Calculations on TaCuBa₂O₆ (space group Fm3̄m, cubic) with r2SCAN+U yield a largest atomic magnetic moment of 0.97 μB, a magnetization of 0.00 T and an energy of the lowest non-ferromagnetic order relative to the ferromagnetic state of -102 meV per magnetic atom.

With r2SCAN+rVV10, we obtain for Ru₂AuAgSe₅ (space group R3m, rhombohedral) a D_calc of 7.91 g/cc, an E_compound − E_competing phases of 303 meV atom⁻¹, a cohesive energy of 3.86 eV per atom and a DOS at the Fermi level of 0.81 per eV per atom.

Calculations on GaCo₈Mn₈Ti₁₅ (space group R3m, rhombohedral) with r²SCAN yield a calculated band gap Eg of 0.00 eV.

With r²SCAN, we obtain for Nb3Cr2In (space group Pm) a total magnetic moment per atom of 0.00 μ_B/atom.

With PBEsol+DMFT at 600 K with U = 5.8 eV and J = 0.8 eV, we obtain for V₂Ti₄Al₂Sr₇As₂O₁₇ (space group I4/mmm, tetragonal) (u: 5.8, j: 0.8, double counting: following, bands: pbesol, kelvin: 600) a magnetic-ion character at the poorer band edge in DMFT, set to 0 if gapless or if a wide band determines the gap of 0.00 %.

With r²SCAN, we obtain for RhCrP (space group P6̄2m, hexagonal) an E_form of -0.67 eV per atom.

With diffusion Monte Carlo on cohesion (with LDA's fixed nodes), we obtain for barium tetrafluoroborate (Ba(BF₄)₂) (space group Fddd, orthorhombic) a DMC cohesive energy of 5.40 eV per atom.

Calculations on In₂CoTb (space group Pmma, orthorhombic) (double counting: fixed, bands: pbesol, kelvin: 600) with PBEsol+DMFT at 600 K with a fixed double counting (remark: 4f levels left out) yield a magnetic-ion character at the poorer band edge in DMFT, set to 0 if gapless or if a wide band determines the gap of 0.00 %.

With r2SCAN+U+rVV10, we obtain for Pb2TiO4 (space group Cmc21) (no spin) a D_calc of 8.57 g/cc.

With r2SCAN+U+rVV10, we obtain for Fe₂NiCl₆ (space group I4̄2d, tetragonal) a total magnetic moment per atom of 1.11 μ_B/atom.

With GW (G₀W₀@r2SCAN), we obtain for Na8MgIn6TiS16 (space group R-3m) (start: r²SCAN) a calculated band gap Eg of 1.50 eV.

Calculations on CrTa₁₇C₉ (space group P3m1, trigonal) with r²SCAN yield a total magnetic moment per atom of 0.00 μ_B/atom.

With GGA-PBEsol, we obtain for UTi (space group Pmma) a total magnetic moment per atom of 0.00 μ_B/atom.

With HSE, we obtain for InErCs₂Br₆ (space group I4/m, tetragonal) (remark: 4f levels left out) a calculated minimum direct energy gap of 3.54 eV and a calculated Eg^SOC of 3.44 eV.

With HSE, we obtain for Mg4VO5 (space group I4/mmm) a calculated band gap Eg of 2.50 eV.

Calculations on the (110) surface of Fe5Al4 (space group I4/mmm) with r²SCAN yield a surface energy σ of 1.66 J/m^2.

Calculations on Zn₂HgO₃ (space group C2/c, monoclinic) with r²SCAN yield a D_calc of 7.57 g/cc, an E_compound − E_competing phases of 43 meV atom⁻¹ and a cohesive energy of 3.17 eV per atom.

Calculations on a (001)-oriented surface of FeMn (space group P4/nmm, tetragonal) with r²SCAN yield a surface energy σ of 1.71 J/m^2.

With r²SCAN, we obtain for VMo2Cr (space group R-3m) an E_form of 0.01 eV per atom.

Calculations on Hf₃ScN₅ (space group P1̄, triclinic) with r²SCAN yield an E_form of -1.95 eV per atom.

With r²SCAN, we obtain for Al₂ZnB₂ON₄ (space group P2₁, monoclinic) a D_calc of 3.62 g/cc, an E_compound − E_competing phases of 54 meV atom⁻¹ and a cohesive energy of 5.80 eV per atom.

With r²SCAN, we obtain for a (001)-oriented surface of Mn₂ThB₂ (space group I4/mmm, tetragonal) (remark: perhaps lowered by a distortion) a surface energy σ of 2.24 J/m^2.

With r²SCAN, we obtain for neodymium orthoferrite (NdFeO₃) (space group Pnma, orthorhombic) a mean atomic volume of 11.9 Å³/atom. Experiment gives it a volume of 11.82 Å³/atom (293 K, diffraction).

Calculations on PdMn₂Cr (space group I4/mmm, tetragonal) with r²SCAN yield a mean atomic volume of 14.7 Å³/atom.